Calculated properties

Task: estimate the GGA-PBE result for trigonal HfMoSi (space group P3m1, No. 156) (remark: doubtful: it includes the strain energy of another functional's geometry).
Answer: formation energy per atom -0.09 eV/atom

Task: estimate the r2SCAN meta-GGA result for orthorhombic LiAsCr$_4$O$_8$ (space group Imm2, No. 44).
Answer: largest single-site spin moment (m$_{max}$) 2.792 Bohr magnetons

Task: estimate the MACE-MPA-0 (machine-learned potential) result for rhombohedral Ge$_3$SiO$_8$ (space group R$\bar{3}$, No. 148) (+0.8% uniaxial strain along [1-100]).
Answer: average volume per atom 8.7 Å³/atom

Q: What does SevenNet-0 (machine-learned potential) give for tetragonal niobium phosphide (NbP) (space group I4$_1$md, No. 109) (+3% biaxial strain in the (110) plane, other dimensions held)?
A: The lowest zone-center optical phonon frequency (negative if imaginary) is 87.24 cm⁻¹.

Task: estimate the GGA-PBEsol result for VW3CN3 (space group Cm).
Answer: DOS within ~0.2 eV of E$_F$ 0.422 states/eV per atom

Task: estimate the optB86b-vdW result for trigonal PtCuSn$_2$ (space group P$\bar{3}$m1, No. 164).
Answer: average volume per atom 19.7 Å³/atom

Task: estimate the DFT-LDA result for CuAu-I ordered GaInAs$_2$ (-1% biaxial strain in the (001) plane).
Answer: average volume per atom 24.6 Å³/atom

Task: estimate the GGA-PBE result for orthorhombic HoNiGe (space group Pnma, No. 62).
Answer: lattice parameter along the a axis 6.883 angstrom, unit cell dimension b 4.223 angstrom and c-axis lattice parameter 7.244 angstrom

Q: What does MACE-MPA-0 (machine-learned potential) give for Ba2ZrTiO6 (space group P4mm)?
A: The average volume per atom is 14.3 Å³/atom.

Task: estimate the r2SCAN meta-GGA result for orthorhombic MgHf$_2$O$_5$ (space group Cmcm, No. 63) (remark: doubtful).
Answer: hole eff. mass (directional harmonic avg.) 1.049 mₑ

Task: estimate the DFT-LDA result for ScInN2 (space group P4/mmm) (remark: doubtful).
Answer: hole eff. mass (directional harmonic avg.) 0.497 mₑ

Task: estimate the revPBE+D3(BJ) result for tetragonal gold(I) bromide (AuBr) (space group P4$_2$/ncm, No. 138).
Answer: hole eff. mass (directional harmonic avg.) 0.747 mₑ

Q: What does DFT-LDA give for hexagonal Sr$_2$AgAuP$_2$ (space group P$\bar{6}$m2, No. 187)?
A: The average volume per atom is 21.8 Å³/atom.

Task: estimate the GGA-PBEsol result for cubic Mg$_3$CTe (space group Pm$\bar{3}$m, No. 221) (-1.6% biaxial strain in the (001) plane).
Answer: E$_{strain}$ 4.384 meV per atom and ⟨σ$_∥$⟩ (tension positive) -2.522 GPa

Task: estimate the PET-OMat-S (machine-learned potential) result for hexagonal Ti$_3$Al$_3$C$_5$ (space group P6$_3$/mmc, No. 194) (-1% biaxial strain in the (0001) plane).
Answer: average volume per atom 10.6 Å³/atom

Q: What does PET-MAD-S 1.6 (machine-learned potential) give for hexagonal K$_2$HgAs (space group P6$_3$/mmc, No. 194) (-1% biaxial strain in the (10-10) plane)?
A: The E$_{strain}$ is 0.422 meV per atom and the ⟨σ$_∥$⟩ (tension positive) is -0.187 GPa.

Task: estimate the GGA-PBEsol result for tetragonal Ag$_4$FCl$_3$ (space group P4/mmm, No. 123) (-0.5% biaxial strain in the (110) plane).
Answer: hole eff. mass (directional harmonic avg.) 0.649 mₑ, E$_{strain}$ 0.280 meV per atom and ⟨σ$_∥$⟩ (tension positive) -0.374 GPa

Task: estimate the PBEsol+U result for hexagonal LuZn$_3$PAs$_2$ (space group P$\bar{6}$m2, No. 187) (+1% uniaxial strain along [0001], other dimensions held).
Answer: E$_{strain}$ 1.212 meV per atom and longitudinal stress in uniaxial tension (+) or compression (−) 1.645 GPa

Task: estimate the PBE+D2 result for cubic NaLi$_7$O$_4$ (space group P$\bar{4}$3m, No. 215).
Answer: average volume per atom 8.3 Å³/atom

Q: What does DFT-LDA give for SnPbO2 (space group P4/nmm)?
A: The hole eff. mass (directional harmonic avg.) is 2.587 mₑ.

Q: What does r2SCAN meta-GGA give for tetragonal TaMo$_2$ (space group I4/mmm, No. 139) (remark: doubtful: it includes the strain energy of another functional's geometry)?
A: The formation energy per atom is -0.18 eV/atom.

Task: estimate the r2SCAN meta-GGA result for PaIr3 (space group Pm-3m) (+2.4% biaxial strain in the (001) plane).
Answer: lowest zone-center optical phonon frequency (negative if imaginary) 113.2 cm⁻¹

Q: What does GGA-PBEsol give for tetragonal SiGe$_5$N$_8$ (space group I$\bar{4}$, No. 82) (-0.75% biaxial strain in the (001) plane)?
A: The lattice parameter along the a axis is 6.747 angstrom, the c-axis lattice parameter is 6.801 angstrom, the mass per unit volume is 5.399 g/cm³, the mean NN distance is 1.812 angstrom, the d$_{min}$(Ge–first shell) is 1.841 angstrom and the maximum distance from Ge to its first-shell neighbors is 1.867 angstrom.

Task: estimate the SevenNet-0 (machine-learned potential) result for tetragonal Sr$_2$MgSn$_2$O$_7$ (space group P$\bar{4}$2$_1$m, No. 113) (remark: without LO-TO splitting).
Answer: ω$_{max}$(Γ) 700 cm⁻¹

Task: estimate the GGA-PBE result for cubic SiGeC$_4$As$_8$ (space group P$\bar{4}$3m, No. 215).
Answer: mass per unit volume 1.198 g/cm³, mean NN distance 1.883 angstrom, lattice parameter along the a axis 10.12 angstrom and first-shell ⟨d⟩ at the As site 1.764 angstrom

Q: What does WC give for LiSc2Ga2 (space group P4/mbm) (+2.4% biaxial strain in the (100) plane) (remark: doubtful: the k-mesh, or the interpolation on it, may be too coarse)?
A: The DOS within ~0.2 eV of E$_F$ is 0.782 states/eV per atom.

Q: What does GGA-PBEsol give for tetragonal YScAlN$_3$ (space group I4mm, No. 107)?
A: The lowest zone-center optical phonon frequency (negative if imaginary) is -199.5 cm⁻¹.

Q: What does MACE-MPA-0 (machine-learned potential) give for Pt4Ni4Ge3V5 (space group Pm)?
A: The bulk modulus K is 165 GPa.

Q: What does SevenNet-l3i5 (machine-learned potential) give for In3AlP2Bi2 (space group R3m)?
A: The average volume per atom is 31.2 Å³/atom.

Q: What does GGA-PBEsol give for hexagonal KSr$_2$AsCl$_2$ (space group P$\bar{6}$m2, No. 187)?
A: The lattice parameter along the a axis is 4.321 angstrom, the c-axis lattice parameter is 11.45 angstrom, the mass per unit volume is 3.231 g/cm³ and the mean NN distance is 3.101 angstrom.

Q: What does MACE-MPA-0 (machine-learned potential) give for ZrTi4N5 (space group I4/m)?
A: The G$_{Hill}$ is 136.8 GPa, the aggregate Young's modulus Y (VRH) is 346.1 GPa, the elastic stiffness coefficient c$_{11}$ is 466.6 GPa, the elastic stiffness coefficient c$_{12}$ is 146.7 GPa, the elastic stiffness coefficient c$_{13}$ is 120.3 GPa and the elastic stiffness coefficient c$_{33}$ is 501.2 GPa.

In the lab, LiNbO3 (R3c) shows a volume of 10.63 Å³/atom (293 K, diffraction).
Task: estimate the GGA-PBE result for orthorhombic lithium niobate (LiNbO$_3$) (space group Cmcm, No. 63).
Answer: average volume per atom 14.3 Å³/atom